Crystal & Space group & System & Method & Remark & Result & experiment \\
\hline
B19 MoIr & Pmma, orthorhombic & (100) slab, slab thickness = 11.1 Å & DFT (PBE) & - & γ_surf 2.52 J m-2 & - \\
Eu4SeS3 & Pm-3m & - & DFT (PBEsol) & - & max. atomic spin moment ms 6.545 μ_B; energy of mixing ΔE_mix (reference states: EuS and EuSe, both in space group Fm-3m) 14.77 meV/atom & - \\
WMoS3Se & Cm, monoclinic & - & DFT (r2SCAN) & doubtful & conduction-band effective mass 0.59 m_0 & - \\
CdI2 & - & S_I defect in a sheet, with 4.17% sulfur and +1% equibiaxial strain in the sheet plane & hybrid DFT (HSE06) & - & electron affinity 5.80 eV & - \\
MgBe4Au3 & R3, rhombohedral & neutral V_Au defect, 32-atom host supercell, chemical potentials taken from the elemental phases & DFT (r2SCAN) & doubtful: it includes the strain energy of another functional's geometry & formation enthalpy 1.25 eV & - \\
rutile TiO2 & P4_2/mnm, tetragonal & (100) slab, slab thickness = 11.5 Å & DFT (PBE) & - & ionization potential (IP) 7.61 eV & TiO2 (P42/mnm): ionisation energy 8.2 eV ((110) face) \\
rock-salt YN & Fm-3m, cubic & (110) slab, slab thickness = 10.3 Å & DFT (PBE) & - & electron affinity 2.29 eV & - \\
Cd2I3Cl & R-3m & neutral Cl-on-I antisite, 24-atom cell & PBE0@PBE & - & calculated max. energy gap near EF 3.662 eV; calculated energy gap between occupied and unoccupied states 3.662 eV & - \\
L10 CuNi & P4/mmm, tetragonal & (110) slab, slab thickness = 15.7 Å & DFT (PBEsol) & - & work function φ 5.02 eV & - \\
Ba2SrPbHf4O12 & I4/mmm, tetragonal & - & DFT (r2SCAN) & doubtful & conduction-band effective mass 0.54 m_0 & - \\
WGeSi & I4mm & (110) surface, 4.6 Å film & rev-vdW-DF2 & - & work function φ 4.77 eV & - \\
Al2GaB3N3As3 & P-62m, hexagonal & - & optB88-vdW & - & reciprocal of the direction-averaged inverse hole effective mass 0.227 m_0 & - \\
Co3Al & Pm-3m, cubic & (111) slab, slab thickness = 8.1 Å & DFT (PBEsol) & - & γ_surf 2.05 J m-2 & - \\
NiPt & R-3m, rhombohedral & (11-20) slab, slab thickness = 5.3 Å & MEAM (force field) & - & γ_surf 2.11 J m-2 & - \\
HfZrV2H8 & R-3m & - & PET-OMat-S (machine-learned potential) & - & Voigt–Reuss–Hill shear modulus 28.83 GPa; E_Hill 81.00 GPa; C11 187.6 GPa; C12 117.2 GPa; C13 120.0 GPa; C33 188.9 GPa & - \\
Y2CH2 & P-3m1 & (11-20) surface, 7.3 Å film & revPBE & - & electron affinity 2.07 eV & - \\
BaPbNb2O6 & Fm-3m & neutral H interstitial, 30-atom cell & DFT (PBEsol) & - & max. displacement of host atoms 0.561 Å & - \\
Ga2AlPAs2 & Imm2, orthorhombic & (010) slab, slab thickness = 12.0 Å & DFT (PBE) & - & calculated bandgap 1.02 eV & - \\
EuGe2-type CaSi2 & - & (11-20) slab, slab thickness = 11.6 Å & DFT (PBEsol) & - & γ_surf 0.87 J m-2 & - \\
Ge2BiSbTe5 & Cm, monoclinic & - & DFT (PBE) & doubtful: it includes the strain energy of another functional's geometry & heat of formation -0.07 eV/atom & - \\
CdCl2-type NiCl2 & - & - & r2SCAN0 & - & max. atomic spin moment ms 1.723 μ_B & ordered moment 2.11 μB (for Ni) \\
TiNbRh5Cu2Al5 & P4mm, tetragonal & - & DFT (PBE) & - & mean density of states in a window of roughly ±0.4 eV centred on EF 0.464 states/eV per atom & - \\
ordered InSe0.5S0.5 & P6_3mc, hexagonal & isolated sheet, 1 ML & DFT-LDA & doubtful: it includes the strain energy of another functional's geometry & heat of formation -0.51 eV/atom & - \\
rhombohedral AlLaO3 & R-3c & neutral Al vacancy, 40-atom cell, from the pure elements & SevenNet-l3i5 (machine-learned potential) & - & formation enthalpy 11.23 eV & - \\